{"formula": "beta-quartz GeO2", "xc": "SevenNet-0+D3(BJ) (machine-learned potential)", "mean atomic volume [Å^3/atom]": 17, "experiment": "GeO2 (P42/mnm): volume = 9.20 Å³/atom (diffraction)"}
{"formula": "rutile TiO2", "xc": "GW (G0W0@PBEsol)", "theoretical min. direct gap [eV]": 3.193, "experiment": "smallest direct gap = 3.2 eV (rutile)"}
{"formula": "orthorhombic perovskite SnCdO3", "xc": "DFT-PBEsol", "density ρ [g/cm3]": 7.676, "mean nearest-neighbour (NN) spacing [angstrom]": 2.102, "unit-cell edge length a [angstrom]": 5.587, "lattice constant b [angstrom]": 7.903, "c-axis lattice parameter [angstrom]": 5.469, "minimum nearest-neighbour distance for Sn [angstrom]": 2.057, "experiment": "density = 7.615 g/cm³ (perovskite type, X-ray cell volume), a = 5.577, b = 7.874, c = 5.458 Å (single crystal, 300 K, on the paper's own axes)"}
{"formula": "cubic perovskite TiBaO3", "case": "under uniaxial strain of -1% in the [001] direction", "xc": "DFT (LDA)", "density ρ [g/cm3]": 6.304, "mean nearest-neighbour (NN) spacing [angstrom]": 2.132, "shortest center-to-vertex distance in the Ba coordination polyhedron [angstrom]": 2.784, "largest Ba–ligand distance in the first coordination shell [angstrom]": 2.802, "⟨ε⊥⟩ [%]": 0.262, "experiment": "unstrained TiBaO3 (cubic perovskite, Pm-3m): density = 6 g/cm³"}
{"formula": "In2Mn3Re3C2", "sg": "P-4m2", "case": "(001) biaxial strain, ε = -3%", "xc": "MACE-MPA-0 (machine-learned potential)", "remark": "not the ground state", "mean atomic volume [Å^3/atom]": 13}
{"formula": "Zn2Mn2OF6", "sg": "Fd-3m", "xc": "DFT-r2SCAN", "largest on-site spin moment [Bohr magnetons]": 4.580}
{"formula": "ordered Sc0.75In0.25N", "sg": "C2/m", "case": "C2/m-ordered, unlike-pair fraction 38%", "xc": "DFT-r2SCAN", "E_form [eV atom⁻¹]": -1.6}
{"formula": "MgCdSTe", "sg": "P3m1", "case": "+3% biaxial strain in the (0001) plane, other dimensions held", "xc": "DFT-PBE", "strain energy [meV atom⁻¹]": 13.73, "half-trace of the in-plane stress tensor (compression negative) [GPa]": 2.457}
{"formula": "Sn2HfGeO8", "sg": "Pm", "case": "with the lattice vectors of HfTi2GeO8", "xc": "DFT-PBEsol", "isotropic shear modulus μ (Hill approximation) [GPa]": 13.53, "aggregate Young's modulus Y (VRH) [GPa]": 32.84, "νH": 0.214, "polycrystalline longitudinal sound velocity [km/s]": 2.737, "polycrystalline shear wave velocity [km/s]": 1.652}
{"formula": "CoFe", "sg": "Pm-3m", "case": "with the lattice vectors of TiCo", "xc": "DFT-PBE", "largest on-site spin moment [Bohr magnetons]": 2.948, "experiment": "unstrained Fe0.5Co0.5 (B2, Pm-3m): ordered moment = 3 μB (for Fe, ordered alloy, approximate value, polarised neutron diffraction)"}
{"formula": "HfVCN", "sg": "R3m", "case": "under uniaxial strain of +1% in the [1-100] direction", "xc": "DFT-PBEsol", "mean atomic volume [Å^3/atom]": 10}
{"formula": "corundum-type Mn2O3", "sg": "R-3c", "xc": "WC", "net magnetization [μB per atom]": 0.0}
{"formula": "VHfS4", "sg": "P-3m1", "case": "(0001) biaxial strain, ε = -3.6%", "xc": "rev-vdW-DF2", "mean atomic volume [Å^3/atom]": 18}
{"formula": "Ni2HfSi2", "sg": "I4/mmm", "case": "under uniaxial strain of +1% in the [001] direction", "xc": "RPBE", "mean atomic volume [Å^3/atom]": 14}
{"formula": "CsCl-type CoSi", "xc": "DFT-PBEsol", "net magnetization [μB per atom]": 0.2}
{"formula": "alpha-quartz SiO2", "case": "at p = 3 GPa", "xc": "DFT-PBEsol", "mean atomic volume [Å^3/atom]": 12, "experiment": "SiO2 (P3121) at ambient pressure: volume = 12.56 Å³/atom (diffraction)"}
{"formula": "Al10MnKO17", "sg": "R3m", "xc": "DFT-r2SCAN", "largest on-site spin moment [Bohr magnetons]": 3.850}
{"formula": "Co2Fe3", "sg": "I4/mmm", "case": "(001) biaxial strain, ε = +1.5%", "xc": "DFT-PBEsol", "mean atomic volume [Å^3/atom]": 11}
{"formula": "Cd2HgTe3", "sg": "Imm2", "xc": "B3PW91", "theoretical E_gap [eV]": 0.9}
{"formula": "ordered CdSe0.625Te0.375", "sg": "P3m1", "case": "(0001) biaxial strain, ε = -1%", "xc": "DFT-PBE", "theoretical min. direct gap [eV]": 0.200}
{"formula": "HfZnP2", "sg": "R3m", "case": "at p = 1 GPa", "xc": "DFT-PBE", "change in cell volume [%]": -1.531}
{"formula": "Si2CGe", "sg": "Cm", "xc": "revPBE+D3(BJ)", "DOS near EF (about ±0.2 eV) [states/eV per atom]": 0.114}
{"formula": "MoW2S5Se", "sg": "Cm", "case": "under uniaxial strain of -1% in the [010] direction", "xc": "GFN1-xTB (tight binding)", "electron effective mass m* [m_0]": 0.92}
{"formula": "PtSrSb", "sg": "P-6m2", "xc": "DFT-r2SCAN", "lowest optical phonon frequency at Γ (imaginary shown as negative) [1/cm]": 74.81}
{"formula": "NiCo2RuSi8", "sg": "R3m", "case": "under uniaxial strain of -3% in the [0001] direction", "xc": "GFN1-xTB (tight binding)", "mean atomic volume [Å^3/atom]": 14}
{"formula": "Sc3SnC", "sg": "Pm-3m", "xc": "DFT-PBE", "remark": "without LO-TO splitting", "highest phonon wavenumber at q = 0 (without LO–TO splitting) [1/cm]": 493}
{"formula": "Al2InScN4", "sg": "P2/m", "xc": "DFT-PBEsol", "mean atomic volume [Å^3/atom]": 10}
{"formula": "InSc2N3", "sg": "I4/mmm", "case": "under uniaxial strain of -0.75% in the [001] direction", "xc": "SevenNet-0 (machine-learned potential)", "lowest optical phonon frequency at Γ (imaginary shown as negative) [1/cm]": 139.8}
{"formula": "orthorhombic FeGdO3", "xc": "PBE+U", "largest on-site spin moment [Bohr magnetons]": 6.840}
{"formula": "ThO2", "sg": "Fm-3m", "xc": "r²SCAN+D3(BJ)-ATM", "static relative permittivity": 20, "experiment": "static permittivity = 18.9 (298 K)"}
{"formula": "AlCaLiF6 (LiCAF)", "case": "(0001) biaxial strain, ε = +2%", "xc": "DFT-PBE", "strain energy [meV atom⁻¹]": 2.493, "half-trace of the in-plane stress tensor (compression negative) [GPa]": 2.033}
{"formula": "CuAg2Co", "sg": "Pmm2", "case": "at p = 9 GPa", "xc": "DFT-PBEsol", "largest Co–ligand distance in the first coordination shell [angstrom]": 2.731, "change in cell volume [%]": -5.271}